Simulation summary

low-temperature argyrodite Cu$_{8}$GeS$_{6}$ by HSEsol => atomic volume 16 Å3/atom [expt.: volume 16.15 Å³/atom (293 K, diffraction)]
orthorhombic SrAuGa intermetallic (Pnma, #62) by DFT-r2SCAN => atomic volume 24 Å3/atom
triclinic sodium manganese oxide (Na$_{2}$Mn$_{3}$O$_{7}$) (P$\bar{1}$, #2) by DFT-r2SCAN => atomic volume 11 Å3/atom [expt.: volume 11.43 Å³/atom (diffraction)]
orthorhombic calcium yttrium beryllium oxide (CaY$_{2}$BeO$_{5}$) (Pna2$_{1}$, #33) by PBE0 => atomic volume 11 Å3/atom
cubic Sc$_{4}$RhZn intermetallic (F$\bar{4}$3m, #216) by DFT-r2SCAN => atomic volume 20 Å3/atom
orthorhombic Ta$_{3}$O$_{7}$F (Cmm2, #35) by DFT-r2SCAN => atomic volume 12 Å3/atom
cubic iron germanide (Fe$_{3}$Ge) (Pm$\bar{3}$m, #221) by r²SCAN+rVV10 => atomic volume 12 Å3/atom [expt.: Fe3Ge (P63/mmc): volume 12.21 Å³/atom (diffraction)]
tetragonal sodium iridium phosphide (NaIrP) (P4/nmm, #129) by DFT-r2SCAN => atomic volume 18 Å3/atom
Sc3TiPd4 (P4/mmm) by DFT-r2SCAN => atomic volume 17 Å3/atom
rhombohedral hafnium zirconium nitride (Hf$_{3}$ZrN$_{4}$) (R$\bar{3}$m, #166) by DFT-r2SCAN => atomic volume 12 Å3/atom
NaCa2OsO6 (P21/c) by r²SCANh => atomic volume 12 Å3/atom
orthorhombic LuCu$_{6}$In$_{6}$ intermetallic (Immm, #71) by DFT-r2SCAN => atomic volume 17 Å3/atom
orthorhombic Sc$_{6}$Fe$_{2}$Tl intermetallic (Immm, #71) by DFT-r2SCAN => atomic volume 21 Å3/atom
1T-ZrS$_{2}$ by r²SCAN+D4 => atomic volume 23 Å3/atom
monoclinic La$_{2}$O$_{2}$(SO$_{4}$) (C2/c, #15) by DFT-r2SCAN => atomic volume 14 Å3/atom
monoclinic Ga$_{5}$As$_{3}$Te$_{3}$ (Cm, #8) by r²SCAN+rVV10 => atomic volume 26 Å3/atom